Calculated properties

| compound | space group | case | functional | remark | result | experiment |
|---|---|---|---|---|---|---|
| tetragonal Cs2NaAuO | #123 | - | r²SCAN | - | volume 32 Å³/atom | - |
| rhombohedral PbLa2SnO6 | #146 | - | GGA-PBEsol | - | density 7.247 g/cm³; mean distance to the nearest neighbour 2.183 Å; lattice constant a 5.992 Å; lattice constant c 15.47 Å; mean distance from the La site to its 6 nearest neighbours 2.444 Å | - |
| Sc2SbTe | P4/mmm | - | rSCAN | - | density of states within about 0.2 eV of the Fermi level 0.491 states/eV per atom; mean Fermi velocity 5.382 10⁵ m/s; energy relative to the R-3m structure 5.77 meV/atom | - |
| HfTiSi | P-62m | - | PET-OMat-S (machine-learned potential) | - | elastic constant C44 96.87 GPa; Poisson's ratio (Hill average) 0.272; longitudinal speed of sound in a polycrystal 5.387 km/s; transverse speed of sound in a polycrystal 3.017 km/s; elastic Debye temperature 386.7 K | - |
| tetragonal NbRuSi2 | #129 | - | GGA-PBEsol | - | energy of formation -0.5 eV/atom | - |
| trigonal Ge2Si3C3 | #156 | +4.5% shear deformation between [11-20] and [1-100] | r²SCAN | doubtful: two programs disagree under PBEsol | longest distance from Si to its first shell of neighbours 2.332 Å | - |
| TaMo6 | R-3m | -2% biaxial strain in the (0001) plane | HSE | - | density of states within about 0.2 eV of the Fermi level 0.361 states/eV per atom; energy relative to the unstrained cell 18.11 meV/atom; mean in-plane stress, positive in tension -9.083 GPa | - |
| trigonal ZrWS2Te2 | #156 | - | vdW-DF2 | - | energy of formation -0.7 eV/atom | - |
| anatase TiO2 | I41/amd | - | GFN1-xTB (tight binding) | - | volume 10 Å³/atom | volume 11.36 Å³/atom (diffraction) |
| monoclinic Nb3C2 | #12 | - | GGA-PBEsol | - | elastic Debye temperature 579.5 K | - |
| RbNaZn2P2 | P-3m1 | - | GGA-PBEsol | - | elastic constant C13 12.98 GPa; elastic constant C33 45.74 GPa; elastic constant C44 18.10 GPa; Poisson's ratio (Hill average) 0.219; longitudinal speed of sound in a polycrystal 4.668 km/s; transverse speed of sound in a polycrystal 2.799 km/s | - |
| PbHfO3 | R3m | at 15 GPa | SCAN | - | volume 13 Å³/atom | PbHfO3 (Pbam) at ambient pressure: volume 14.12 Å³/atom (diffraction) |
| orthorhombic SrNi2Si | #59 | - | r²SCAN | without LO-TO splitting | top optical phonon 397 cm-1 | - |
| tetragonal MgSn2S3 | #139 | - | r²SCAN | - | volume 23 Å³/atom | - |
| Cr2Tl | I4/mmm | - | HSE | - | lowest optical phonon at the zone centre (negative if imaginary) 129.1 cm⁻¹ | - |
| Ti2InSi | P4/mmm | - | LAK | doubtful | mean Fermi velocity 3.630 10⁵ m/s | - |